GGA-PBEsol predicts that Al1 In1 Mg1 O4 in R3m has a formation energy from the elements of -2.50 eV/atom.
PBE+D3(BJ) gives In2 N1 P1 in P-4m2 a formation energy from the elements of 0.04 eV/atom.
PET-OMat-S (machine-learned potential) predicts that Cd2 Mg1 S4 Zn1 in Cm has a formation energy from the elements of -0.86 eV/atom.
PET-OMAD-S (machine-learned potential) gives Pb3 S1 Sn3 Te5 in Pmmm a formation energy from the elements of -0.33 eV/atom.
GGA-PBE predicts that Au3 Hf2 In3 in Amm2 (remark: doubtful: it includes the strain energy of another functional's geometry) has a formation energy from the elements of -0.21 eV/atom.
r²SCAN gives CdSiSb2 in P4/mmm (remark: doubtful: it includes the strain energy of another functional's geometry) a formation energy from the elements of 0.46 eV/atom.
LDA gives In4 S1 Sb2 Te8 in C2/m (remark: doubtful: it includes the strain energy of another functional's geometry) a formation energy from the elements of -0.24 eV/atom.
PET-OMat-S (machine-learned potential) gives Mn4 Ti2 V1 W1 in R-3m a formation energy from the elements of -0.30 eV/atom.
PET-OMat-S (machine-learned potential) gives Nb1 Si4 V3 in Pmmm a formation energy from the elements of -0.29 eV/atom.
LDA predicts that Cr1 P1 S4 in C2/m (remark: doubtful: it includes the strain energy of another functional's geometry) has a formation energy from the elements of -0.45 eV/atom.
r²SCAN gives KTiH3 in Pm-3m (remark: not the ground state; doubtful: it includes the strain energy of another functional's geometry) a formation energy from the elements of -0.17 eV/atom.
PBE+U predicts that Ga1 Li3 Mn2 O6 in C2/m has a formation energy from the elements of -2.20 eV/atom.
PET-OMat-S (machine-learned potential) predicts that Au7 Ge1 Si1 in P3m1 has a formation energy from the elements of 0.08 eV/atom.
GGA-PBEsol gives Cu6 Ga1 Ge1 in Pmm2 a formation energy from the elements of -0.08 eV/atom.
MACE-MPA-0+D3(BJ) (machine-learned potential) predicts that AsTaO4 in Cmmm (started as P-1) has a formation energy from the elements of -2.15 eV/atom.
MACE-MPA-0 (machine-learned potential) gives bixbyite Al<sub>2</sub>O<sub>3</sub> a formation energy from the elements of -3.15 eV/atom. As measured, Al2O3 (phase not stated) has a formation enthalpy of -1676 kJ/mol (298.15 K).
SevenNet-l3i5 (machine-learned potential) gives Fe1 Pt1 Sb1 in P-62m a formation energy from the elements of 0.02 eV/atom.
r²SCAN gives Ga1 Ge2 Sb1 Te5 in P3m1 (remark: doubtful: it includes the strain energy of another functional's geometry) a formation energy from the elements of -0.09 eV/atom.
GGA-PBEsol predicts that Hf1 Mo1 S5 in Pmn2<sub>1</sub> has a formation energy from the elements of -0.60 eV/atom.
r²SCAN gives Cd1 Ge4 Mg3 O8 in Pm (remark: doubtful: it includes the strain energy of another functional's geometry) a formation energy from the elements of -1.70 eV/atom.
MACE-MPA-0 (machine-learned potential) predicts that Ge1 Si3 Sn2 in Cm has a formation energy from the elements of 0.11 eV/atom.
GGA-PBE predicts that PbSnGe2 in R3m has a formation energy from the elements of 0.15 eV/atom.
LDA predicts that B2 NiAl in Pm-3m (remark: doubtful: it includes the strain energy of another functional's geometry) has a formation energy from the elements of -0.67 eV/atom. Experiment gives it a formation enthalpy of -121 kJ/mol.
PBE+U gives Co1 Li1 O4 P1 in Pnma a formation energy from the elements of -2.38 eV/atom.
GGA-PBE gives Cu3Se2 in P4mm (remark: doubtful: it includes the strain energy of another functional's geometry) a formation energy from the elements of -0.07 eV/atom. When Cu3Se2 (P-421m) is measured, the formation enthalpy is -98.9 kJ/mol (powder, 298.15 K, calorimetry).
GGA-PBE predicts that Ge1 Si3 Ta1 Ti3 in Pm (remark: doubtful: it includes the strain energy of another functional's geometry) has a formation energy from the elements of -0.41 eV/atom.
MACE-MPA-0 (machine-learned potential) gives O4 Sn1 Zn2 in Pbam a formation energy from the elements of -1.64 eV/atom.
GGA-PBEsol predicts that Au2 Mg1 Pb1 Sn2 in R3m has a formation energy from the elements of -0.27 eV/atom.
PBE+D3 predicts that Al1 As4 Ga2 In1 in Pm has a formation energy from the elements of -0.35 eV/atom.
PET-MAD-S 1.6 (machine-learned potential) predicts that ordered W<sub>0.5</sub>Mo<sub>0.5</sub>N in P6<sub>3</sub>/mmc has a formation energy from the elements of -0.36 eV/atom.
LDA predicts that ordered Sn<sub>0.1</sub>Si<sub>0.4</sub>Ge<sub>0.5</sub> in I-4 (remark: doubtful: it includes the strain energy of another functional's geometry) has a formation energy from the elements of 0.03 eV/atom.
PBE+U gives Cs2Rb4Mn2O5 in C2/m a formation energy from the elements of -1.46 eV/atom.